DFT results

Crystal  Space group  System  lab value  Theory  Remark  Result
monoclinic ordered Hf0.5Zr0.5SnS2Se2  C2/m  constrained to the HfZrTi2S4Se4 lattice  -  rev-vdW-DF2  -  DOS within ~0.4 eV of EF 0.110 states/eV per atom
trigonal ordered MoS0.5Se1.5  P3m1  (0001) in-plane biaxial strain of +3%, no out-of-plane cell relaxation  -  HSE06@PBE  -  calculated direct band gap 1.238 eV
Zr2VCo2Cu  P1  -  -  hybrid DFT (HSE06)  doubtful: it includes the strain energy of another functional's geometry  formation energy from the elements 0.06 eV per atom
CF4 phase II  -  pressurized to 1 GPa  CF4 (C2/c) at ambient pressure: volume 13.32 Å³/atom (diffraction)  r2SCAN+D3(BJ)  -  V/N 11.5 Å³/atom
trigonal SrCd2P2  P-3m1  -  band gap 1.29 eV (a direct gap, at 298 K, by photoluminescence, on a powder)  WC  -  calculated bandgap 0.60 eV
hexagonal Ba4Pt2AuZn  P-6m2  ε_biax = +2.4% in the (11-20) plane  -  DFT (r2SCAN)  -  strain perpendicular to the (11-20) plane -1.916 %
orthorhombic Sc2SbS  Pmmn  -  -  DFT (r2SCAN)  -  V/N 21.9 Å³/atom
tetragonal V3MoC4  P4/mmm  constrained to the V3CrC4 lattice  -  hybrid DFT (HSE06)  -  DOS within ~0.2 eV of EF 0.391 states/eV per atom; shear modulus (VRH average) 293.3 GPa; polycrystalline Young's modulus (Hill) 724.7 GPa; elastic stiffness constant C11 843.7 GPa; elastic stiffness constant C12 340.4 GPa; elastic stiffness constant C13 191.7 GPa
perovskite-type CeRh3B  -  -  volume 14.56 Å³/atom (diffraction)  DFT (LDA)  -  V/N 14.4 Å³/atom
Mn2Ni4PtPd  Pmmm  +1.5% biaxial strain in the (001) plane  -  DFT (r2SCAN)  -  net magnetic moment μ 1.38 μB/atom
tetragonal BaSnO2Br2  P4mm  -  -  r2SCAN+rVV10  -  ρ_calc 5.670 g cm⁻³; average nearest-neighbor distance 2.567 angstrom; a-axis lattice constant 3.878 angstrom; cell parameter along the c axis 8.719 angstrom; average Ba-site bond length (4 nearest neighbors) 2.676 angstrom
PtPd5  C2/m  -  -  DFT (r2SCAN)  -  V/N 15.0 Å³/atom
rhombohedral Y5Sn3N8  R-3m  -  -  PET-MAD-S 1.6 (machine-learned potential)  -  formation energy from the elements -1.02 eV per atom
trigonal Sc2GeSe  P3m1  constrained to the Sc2GeTe lattice  -  OFR2  -  DOS within ~0.2 eV of EF 0.540 states/eV per atom
tetragonal VTl2F4  I4/mmm  (110) in-plane biaxial strain of -3%, no out-of-plane cell relaxation  -  PBEsol+DMFT  -  largest paramagnetic-state d-shell local moment at long times 2.956 Bohr magnetons; highest instantaneous on-site magnetic moment of the d electrons 2.998 Bohr magnetons
tetragonal Cd4SnSe5  I4/mmm  +1.5% [110] uniaxial strain, lateral dimensions fixed  -  DFT (r2SCAN)  -  DOS within ~0.2 eV of EF 0.117 states/eV per atom; ΔE vs. the undeformed cell 1.349 meV per atom; uniaxial stress (tension positive) 1.516 GPa
tetragonal LaLuAl2O6  P4/mmm  pressurized to 3 GPa  -  HSE06+BSE  -  n at 589 nm including e–h interaction 2.164
tetragonal RhCo2Pt2Al5  P4/mmm  -  -  DFT (PBEsol)  -  formation energy from the elements -0.83 eV per atom
triclinic C22H12Se4  P-1  -  -  rVV10  -  directionally averaged hole effective mass (harmonic mean) 2.125 m0; shear modulus (VRH average) 5.33 GPa; polycrystalline Young's modulus (Hill) 14.36 GPa; Hill-averaged Poisson ratio 0.347
tetragonal NbRu2Ni3Al4  P4mm  -  -  r2SCAN+rVV10  -  calculated bandgap 0.00 eV
tetragonal PbSiGe6  I-4  -  -  DFT (r2SCAN)  -  calculated bandgap 0.00 eV
tetragonal Mg2ZrNi4Ge  P4/mmm  -  -  MACE-MPA-0 (machine-learned potential)  without LO-TO splitting  highest-frequency Γ mode without LO–TO splitting 307 1/cm
trigonal Mg4Ta2O9  P3c1  -  -  HSE06@PBE  -  calculated direct band gap 6.295 eV
Ca3N2  P63/mmc  -  -  DFT (r2SCAN)  -  V/N 19.1 Å³/atom
PdNiCuSn  Pmmm  -  -  DFT (r2SCAN)  -  minimum optical phonon frequency ω_min at the Γ point (imaginary modes negative) 112.0 1/cm
monoclinic Ta5Ni  C2/m  -  -  DFT (r2SCAN)  -  ρ_calc 15.77 g cm⁻³; average nearest-neighbor distance 2.764 angstrom; a-axis lattice constant 10.29 angstrom; b lattice parameter 3.314 angstrom; cell parameter along the c axis 6.266 angstrom; angle β between the conventional lattice vectors a and c 108.2 °
orthorhombic SrRu2GeAs  Fmm2  Fmm2 site ordering  -  PET-OMAD-S (machine-learned potential)  -  shear modulus (VRH average) 60.77 GPa; polycrystalline Young's modulus (Hill) 150.1 GPa; largest normal-mode wavenumber at the simulation cell's Brillouin-zone center 281.5 1/cm; energy relative to the ordered I4mm structure 0.824 meV per atom; Hill-averaged Poisson ratio 0.235; speed of sound (longitudinal, polycrystalline) 4.754 km/s
tetragonal Nb2MnAu9  P4/mmm  -  -  DFT (PBEsol)  -  bulk modulus B 163 GPa
rocksalt RbF  Fm-3m  +2% [001] uniaxial strain, lateral dimensions fixed  unstrained RbF (rocksalt, Fm-3m): band gap 10.5 eV (80 K, direct, Γ15(3/2)-Γ1 interband threshold, optical absorption)  GW (G0W0 from PBE)  -  calculated direct band gap 9.084 eV
monoclinic La3Ru2Ga3  C2/m  -  -  hybrid DFT (HSE06)  doubtful: it includes the strain energy of another functional's geometry  formation energy from the elements -0.59 eV per atom
ScMnPt2  P4/mmm  -2.4% biaxial strain in the (001) plane  -  TM  -  net magnetic moment μ 0.96 μB/atom
cubic Pd2CuGe  Fm-3m  -  -  HSE12s  -  DOS within ~0.2 eV of EF 0.318 states/eV per atom; Fermi-surface average of vF 10.40 10⁵ m/s